Computed values

r2SCAN meta-GGA run on hexagonal Nb-Mo-Ir compound NbMoIr6 (P-6m2), ε_[1-100] = +0.8%, uniaxial finished: a = 5.564 angstrom, c-axis lattice parameter = 4.416 angstrom, ρ = 18.92 g/cm3, average nearest-neighbor distance ⟨dNN⟩ = 2.720 angstrom, min. Ir–1NN distance = 2.708 angstrom, first-shell Ir bond distance (max.) = 2.839 angstrom
r2SCAN meta-GGA run on rhombohedral Pb4SrTe5 (lead strontium telluride) (R-3m) finished: a = 4.650 angstrom, c-axis lattice parameter = 57.01 angstrom, ρ = 7.254 g/cm3, average nearest-neighbor distance ⟨dNN⟩ = 3.283 angstrom, min. Sr–1NN distance = 3.335 angstrom, first-shell Sr bond distance (max.) = 3.335 angstrom
r2SCAN meta-GGA run on orthorhombic TiCo6Si5 (titanium cobalt silicide) (Cmmm), at p = 6 GPa finished: a = 3.904 angstrom, b-axis length = 11.79 angstrom, c-axis lattice parameter = 5.551 angstrom, ρ = 7.047 g/cm3, average nearest-neighbor distance ⟨dNN⟩ = 2.361 angstrom
r2SCAN meta-GGA run on monoclinic Ni-Pt-Au-Ag compound NiPtAu2Ag4 (Pm) finished: a = 4.863 angstrom, b-axis length = 2.858 angstrom, c-axis lattice parameter = 9.490 angstrom, ρ = 13.83 g/cm3, average nearest-neighbor distance ⟨dNN⟩ = 2.775 angstrom, β angle of the conventional unit cell = 100.7 degrees
r2SCAN meta-GGA run on monoclinic NbRu3O8 (niobium ruthenium oxide) (C2/m) finished: a = 9.211 angstrom, b-axis length = 6.120 angstrom, c-axis lattice parameter = 4.618 angstrom, ρ = 6.687 g/cm3, average nearest-neighbor distance ⟨dNN⟩ = 1.967 angstrom, β angle of the conventional unit cell = 90.94 degrees
r2SCAN meta-GGA run on tetragonal Sr4Au3Sb (strontium gold antimonide) (I4/mmm), (001) in-plane biaxial strain of +2% finished: a = 5.610 angstrom, c-axis lattice parameter = 15.21 angstrom, ρ = 7.377 g/cm3, average nearest-neighbor distance ⟨dNN⟩ = 3.340 angstrom, min. Sb–1NN distance = 3.412 angstrom, first-shell Sb bond distance (max.) = 3.412 angstrom
r2SCAN meta-GGA run on Pb2CdSnSe2S2 (Pm) finished: a = 7.279 angstrom, b-axis length = 4.182 angstrom, c-axis lattice parameter = 20.34 angstrom, ρ = 6.979 g/cm3, β angle of the conventional unit cell = 90.20 degrees
HSE06 hybrid DFT run on wurtzite-derived Zn2PN3, ε_[100] = +2.4%, uniaxial finished: a = 9.586 angstrom, b-axis length = 5.422 angstrom, c-axis lattice parameter = 4.899 angstrom, ρ = 5.314 g/cm3, average nearest-neighbor distance ⟨dNN⟩ = 1.760 angstrom, min. P–1NN distance = 1.613 angstrom; vs measured: Zn2PN3 (Cmc21): a = 9.418, b = 5.44, c = 4.948 Å (powder X-ray diffraction, on the paper's own axes)
DFT (PBEsol) run on orthorhombic Pt-Ni compound PtNi (Pmmn), ε_[001] = +2%, uniaxial finished: a = 2.667 angstrom, b-axis length = 3.636 angstrom, c-axis lattice parameter = 5.355 angstrom, ρ = 16.23 g/cm3, average nearest-neighbor distance ⟨dNN⟩ = 2.538 angstrom, min. Pt–1NN distance = 2.538 angstrom
DFT (PBEsol) run on rhombohedral ScAlO3 (scandium aluminum oxide) (R-3) finished: a = 5.109 angstrom, c-axis lattice parameter = 12.89 angstrom, ρ = 4.102 g/cm3, average nearest-neighbor distance ⟨dNN⟩ = 1.928 angstrom; vs measured: ScAlO3 (perovskite, Pnma): density 4.28 g/cm³
rVV10 run on C4H4I2ZnN2 (Imma) finished: a = 7.321 angstrom, b-axis length = 8.135 angstrom, c-axis lattice parameter = 13.11 angstrom, ρ = 3.398 g/cm3, average nearest-neighbor distance ⟨dNN⟩ = 1.490 angstrom, min. C–1NN distance = 1.088 angstrom
r2SCAN meta-GGA run on cubic Pt-Ga-Sn compound Pt6GaSn (Fm-3m), at p = 9 GPa finished: a = 7.852 angstrom, ρ = 18.65 g/cm3, average nearest-neighbor distance ⟨dNN⟩ = 2.776 angstrom, min. Pt–1NN distance = 2.776 angstrom, first-shell Pt bond distance (max.) = 2.776 angstrom, volume change = -3.469 %
rVV10 run on triclinic C10H10Cl2CdN6O2 (P-1) finished: a = 3.753 angstrom, b-axis length = 6.401 angstrom, c-axis lattice parameter = 14.21 angstrom, ρ = 2.145 g/cm3, average nearest-neighbor distance ⟨dNN⟩ = 1.287 angstrom
HSE06 hybrid DFT run on Ag2B2S3Se (C2), C2 order with 54% unlike pairs finished: a = 10.57 angstrom, b-axis length = 5.470 angstrom, c-axis lattice parameter = 5.676 angstrom, ρ = 5.118 g/cm3, average nearest-neighbor distance ⟨dNN⟩ = 2.105 angstrom
HSE06 hybrid DFT run on trigonal CsInMo2O8 (cesium indium molybdenum oxide) (P-3m1) finished: a = 5.878 angstrom, c-axis lattice parameter = 8.288 angstrom, ρ = 3.800 g/cm3, average nearest-neighbor distance ⟨dNN⟩ = 1.910 angstrom, min. Cs–1NN distance = 3.339 angstrom, first-shell Cs bond distance (max.) = 3.448 angstrom
r2SCAN meta-GGA run on tetragonal W-Ir-Cu-Ni compound W2Ir4CuNi (P4/nmm) finished: a = 3.892 angstrom, c-axis lattice parameter = 14.69 angstrom, ρ = 18.79 g/cm3, average nearest-neighbor distance ⟨dNN⟩ = 2.674 angstrom, min. Ni–1NN distance = 2.670 angstrom, first-shell Ni bond distance (max.) = 2.752 angstrom